| Crystal | Space group | System | Theory | Remark | Result | experiment |
|---|---|---|---|---|---|---|
| Na2MnGeS4 | I-4 | - | LDA | - | maximum spin magnetic moment on a single atom 4.004 μ_B | - |
| VS2 | R3m | - | HSE06+D3(BJ) | - | maximum spin magnetic moment on a single atom 1.021 μ_B | - |
| AcCuTeO6 | P312 | - | PBEsol | - | maximum spin magnetic moment on a single atom 0.930 μ_B | - |
| Mn3ZnS2Te2 | Pm | +1.2% shear strain between [001] and [010] | r2SCAN | - | maximum spin magnetic moment on a single atom 4.387 μ_B; E(ε) − E(0) 0.136 meV/atom; tangential stress 0.148 GPa | - |
| FrMnCl3 | P6_3/mmc | - | DD-PBE0 | not the ground state | maximum spin magnetic moment on a single atom 4.642 μ_B | - |
| CrSiTe3 | R-3 | +0.8% uniaxial strain along [1-100] | r²SCAN+D3(BJ) | - | maximum spin magnetic moment on a single atom 3.320 μ_B; E(ε) − E(0) 0.502 meV/atom; axial stress under uniaxial loading (tensile positive) 0.726 GPa | unstrained CrSiTe3 (rhombohedral van der Waals layered, R-3): ordered moment 2.8 μB (single crystal, for Cr, 2 K, isothermal magnetization) |
| MnSiO3 | Pmma | - | r²SCAN+rVV10 | not the ground state | maximum spin magnetic moment on a single atom 4.261 μ_B | - |
| MoO2 | Fm-3m | - | SOGGA | - | maximum spin magnetic moment on a single atom 1.782 μ_B | - |
| CsNdS2 | P6_3/mmc | -1.5% biaxial strain in the (0001) plane | r2SCAN | - | maximum spin magnetic moment on a single atom 3.004 μ_B; E(ε) − E(0) 3.781 meV/atom; mean in-plane normal stress in the tension-positive convention -1.317 GPa | - |
| MnTe | Cmc21 | - | vdW-DF-C09 | - | maximum spin magnetic moment on a single atom 4.197 μ_B | MnTe (NiAs type, P63/mmc): ordered moment 5 μB (for Mn) |
| La2FeAlO6 | I4/m | - | PBEsol+U | not the ground state | maximum spin magnetic moment on a single atom 4.259 μ_B | - |
| Ag2AuCoO4 | Pm | on the lattice of Na2AuCoO4 | LDA | - | maximum spin magnetic moment on a single atom 1.432 μ_B | - |